PBE gives a neutral vacancy on the N sublattice (VN) in rock-salt NZr (cell size N_atoms = 32) a mean density of states in a window of roughly ±0.4 eV centred on E_F of 0.362 states/eV per atom.
MACE-MPA-0 (machine-learned potential) gives a neutral vacancy on the Te sublattice (VTe) (next to 3 Cd and 1 Hg) in Cd2HgSeTe2 [P3m1] (pure-element reservoirs, 24-atom supercell) a formation enthalpy of 1.41 eV.
HSE06 predicts that I substituting for Te in K2Te [Fm-3m] (1 in 8) (remark: doubtful) has a total spin moment per cell of 1 Bohr magnetons.
HSEsol predicts that Yb4SeS3 [Pm-3m] has a calculated electronic band gap of 0.65 eV.
PBE predicts that a neutral Pd vacancy in PtPdSi [P31m] (27-atom cell) has a mean density of states in a window of roughly ±0.4 eV centred on E_F of 0.217 states/eV per atom.
revPBE gives a substitutional Co impurity at the Ni site (CoNi) (6-fold site) in Ni3S4 [I4_1/amd] (1 out of 12) a mean density of states in a window of roughly ±0.4 eV centred on E_F of 0.553 states/eV per atom.
r2SCAN predicts that AgPS3 [C2/m] has a volume per atom of 22.1 Å3/atom. When it is measured, the volume is 21.13 Å³/atom (diffraction).
PBE gives FeNiB2 [P21/m] a mean density of states in a window of roughly ±0.4 eV centred on E_F of 0.482 states/eV per atom.